DFT results

1. wurtzite GaN [P63mc], on the lattice of AlN: MACE-MPA-0 (machine-learned potential) shear modulus (VRH average) 93.57 GPa, E_Hill 246.7 GPa, C11 381.2 GPa, C12 188.8 GPa, C13 135.6 GPa, C33 359.7 GPa [lab value: unstrained GaN (P63mc): shear modulus = 118 GPa, Young's modulus = 295 GPa (nanoindentation), C11 = 390 GPa (single crystal, 300 K), C12 = 145 GPa (single crystal, 300 K), C13 = 106 GPa (single crystal, 300 K); unstrained GaN (wurtzite, P63mc): C33 = 398 GPa]
2. rock-salt potassium bromide: SevenNet-0+D3(BJ) (machine-learned potential) shear modulus (VRH average) 9.76 GPa, E_Hill 24.32 GPa, C11 40.87 GPa, C12 3.49 GPa, C44 6.12 GPa, ν_H 0.246 [lab value: shear modulus = 7.2 GPa (rocksalt), Young's modulus = 26.9 GPa (cubic, single crystal), C11 = 34.6 GPa (adiabatic), C12 = 5.8 GPa (adiabatic), C44 = 5.05 GPa (adiabatic), Poisson's ratio = 0.3 (rocksalt)]
3. HfOS [P213]: CHGNet 0.3.0 (machine-learned potential) shear modulus (VRH average) 20.37 GPa, E_Hill 57.19 GPa, C11 111.9 GPa, C12 92.66 GPa, C44 33.47 GPa, ν_H 0.404
4. ordered Ga₀.₅Al₀.₅Sb₀.₇₅As₀.₂₅ [R3m]: PBE shear modulus (VRH average) 28.18 GPa, E_Hill 71.02 GPa, C11 89.50 GPa, C12 32.75 GPa, C13 24.90 GPa, C33 99.83 GPa
5. ordered Cd₀.₅Zn₀.₅S₀.₂Te₀.₈ [Cm]: Stillinger-Weber (force field) shear modulus (VRH average) 22.79 GPa, E_Hill 59.73 GPa, ν_H 0.310, longitudinal wave speed c_L in a polycrystal 3.837 km s⁻¹, S-wave velocity of the polycrystalline material 2.012 km s⁻¹, elastic-constant Debye temperature T_D 217.8 K
6. CaPbS2 [P4/mmm]: PET-OMAD-S (machine-learned potential) shear modulus (VRH average) 31.32 GPa, E_Hill 79.32 GPa, C11 96.90 GPa, C12 54.03 GPa, C13 17.43 GPa, C33 137.2 GPa
7. ordered Hf₁.₅Zr₀.₅NbN₃ [P3̄m1]: MACE-MPA-0 (machine-learned potential) shear modulus (VRH average) 116.7 GPa, E_Hill 306.9 GPa, C11 426.3 GPa, C12 189.8 GPa, C13 216.9 GPa, C33 387.3 GPa
8. Fe₂Co₂Au₃ [I4mm]: EAM (force field) (remark: doubtful: it relaxed to a cell whose proportions differ from the given one's by over 8%) shear modulus (VRH average) 36.80 GPa, E_Hill 102.6 GPa, C11 229.5 GPa, C12 147.2 GPa, C13 162.9 GPa, C33 154.7 GPa